First-principles data

NiZr [Pnma] by PET-OMAD-S (machine-learned potential) => atomic volume 16 Å^3/atom [measured: NiZr (Cmcm): volume = 16.65 Å³/atom (diffraction)]
zirconium titanate [P21], uniaxial [010] strain of -3% by DFT (LDA) => atomic volume 10 Å^3/atom
ZnPbSTe [R3m] by DFT (LDA) (remark: doubtful: it relaxed to a cell whose proportions differ from the given one's by over 8%) => atomic volume 24 Å^3/atom
orthorhombic tridymite (silicon(IV) oxide) [C2221], uniaxial [010] strain of -1.5% by Vashishta (force field) => atomic volume 14 Å^3/atom [measured: unstrained SiO2 (C2221): volume = 15.08 Å³/atom (diffraction)]
GaInTe2 [I4cm] by rev-vdW-DF2 => atomic volume 30 Å^3/atom
TiZr2HfO8 [Pm] by DFT (LDA) => atomic volume 19 Å^3/atom
Zr2SrBaO6 [Pmm2], uniaxial [001] strain of -3% by rigid-ion Morse (force field) => atomic volume 14 Å^3/atom
Co2Ru4WMo [P-6m2], -2% biaxial strain parallel to (0001) by DFT-PBE => atomic volume 13 Å^3/atom
Co2ZrPt2 [I4/mmm] by DFT-PBEsol => atomic volume 15 Å^3/atom
ilmenite-type sodium metabismuthate by PET-OMat-S (machine-learned potential) => atomic volume 15 Å^3/atom [measured: volume = 14.31 Å³/atom (diffraction)]
TaNb2CN2 [C2/m], at 4 GPa by DFT-PBEsol => atomic volume 11 Å^3/atom
Ti6NbN7 [R-3m], -1.5% uniaxial strain along [0001] by DFT-PBE => atomic volume 10 Å^3/atom
VLiSiO4 [Cmcm] by PBE+U => atomic volume 10 Å^3/atom
NbTaAl2O8 [I-4] by MACE-MPA-0 (machine-learned potential) => atomic volume 10 Å^3/atom
NiPt5Co2Si8 [Cm] by MACE-MPA-0 (machine-learned potential) => atomic volume 14 Å^3/atom
SnMo6S8 [R-3], +0.8% biaxial strain parallel to (10-10) by GFN1-xTB (tight binding) => atomic volume 19 Å^3/atom [measured: unstrained SnMo6S8 (R-3): volume = 18.43 Å³/atom (diffraction)]